formula & symmetry & system & expt. & method & remark & result \\
\hline
KRhSe2 & R-3m & - & - & PBEsol & - & theoretical smallest direct gap 0.897 eV \\
zinc-blende ZnS & - & (111) plane strained biaxially by -2% & unstrained ZnS (β, F-43m): band gap = 3.6 eV (0 K) & r2SCAN & - & theoretical smallest direct gap 2.758 eV \\
Ta$_{2}$O$_{5}$ & Cmmm & pressure: 4.5 GPa & Ta2O5 (Amm2) at ambient pressure: band gap = 4.0 eV (powder, diffuse reflectance) & HSE06 & - & theoretical smallest direct gap 4.197 eV \\
Rb2CdZnF6 & Fm-3m & - & - & HSE06 & - & theoretical smallest direct gap 5.602 eV \\
Be2CuInTe4 & I-42m & - & - & HSE06 & - & theoretical smallest direct gap 2.058 eV; reciprocal of the direction-averaged inverse hole effective mass 0.254 m_e \\
NaLiCdO2 & C2/m & +2.25% biaxial strain in the (001) plane, other dimensions held & - & LDA & - & theoretical smallest direct gap 0.989 eV \\
HfSe$_{2}$ & R-3m & pressure: 2 GPa & HfSe2 (1T, P-3m1) at ambient pressure: smallest direct gap = 2.02 eV (reflectivity) & LDA & doubtful: the gap is so narrow that the bands may be crossed or inverted & theoretical smallest direct gap 1.226 eV \\
GeSc$_{4}$STe$_{6}$ & P-3m1 & - & - & optPBE-vdW & - & theoretical smallest direct gap 0.754 eV \\
YScIn$_{2}$N$_{4}$ & R-3m & pressure: 5 GPa & - & r2SCAN & - & theoretical smallest direct gap 2.574 eV \\
GaAl$_{6}$Sb$_{7}$ & I-4m2 & - & - & HSEsol & - & theoretical smallest direct gap 1.492 eV \\
BN & P-6m2 & - & BN (hexagonal (layered), P63/mmc): smallest direct gap = 6.42 eV (film, 300 K, photocurrent excitation spectroscopy) & r2SCANh & - & theoretical smallest direct gap 5.849 eV \\
Ca$_{3}$ZnO$_{4}$ & Cmmm & -0.8% strain applied along the [001] axis & - & LDA & - & theoretical smallest direct gap 3.259 eV \\
γ′-GaSe & R-3m & at 2 GPa & GaSe (ε, P-6m2) at ambient pressure: smallest direct gap = 2.03 eV (single crystal, 300 K, from excitonic lineshape fit to absorption edge, E perpendicular to c, optical absorption) & HSE06+D3 & - & theoretical smallest direct gap 1.726 eV \\
AgGaSe2O8 & C2/m & on the lattice of AgInSe2O8 & - & HSE06 & - & theoretical smallest direct gap 3.148 eV \\
ScGeTe$_{3}$ & P-31m & - & - & r2SCAN+D3(BJ) & - & theoretical smallest direct gap 1.108 eV \\
InBP$_{2}$ & Pmc2$_{1}$ & lattice parameters set to GaBP$_{2}$ values & - & M06-2X & - & theoretical smallest direct gap 2.686 eV \\
Rb$_{2}$Li$_{2}$MgZnSe$_{4}$ & C222 & - & - & GW (G0W0@r2SCAN) & - & theoretical smallest direct gap 4.042 eV \\
LiNbO2 & P63/mmc & -1% uniaxial strain along [11-20] & - & evGW@r2SCAN & - & theoretical smallest direct gap 2.673 eV \\
GaAl$_{4}$PAs$_{4}$ & Imm2 & pressure: 6 GPa & - & DD-RSH-CAM & - & theoretical smallest direct gap 2.336 eV \\
AlN & - & +2% uniaxial deformation along [0001], cell otherwise fixed & unstrained AlN (adamantine, P63mc): band gap = 6.2 eV (300 K) & DD-r2SCANH & - & theoretical smallest direct gap 6.426 eV \\
MgZn2O3 & I-4m2 & +2% biaxial strain in the (001) plane, other dimensions held & MgZn2O3 (alloy, P63mc): band gap = 3.99 eV (film, optical transmission) & HSE06 & - & theoretical smallest direct gap 3.063 eV \\
Rb$_{2}$K$_{2}$SeS & Pmn2$_{1}$ & +1% biaxial strain in (010), no Poisson relaxation & - & HSE06 & - & theoretical smallest direct gap 3.002 eV \\
LuHAt2 & P63/mmc & at 2 GPa & - & MVS & - & theoretical smallest direct gap 3.672 eV \\
high-temperature hexagonal BaAl$_{2}$O$_{4}$ & - & +0.75% strain applied along the [1-100] axis & unstrained BaAl2O4 (P63): band gap = 5.8 eV (approximate) & r2SCAN+rVV10 & - & theoretical smallest direct gap 4.574 eV \\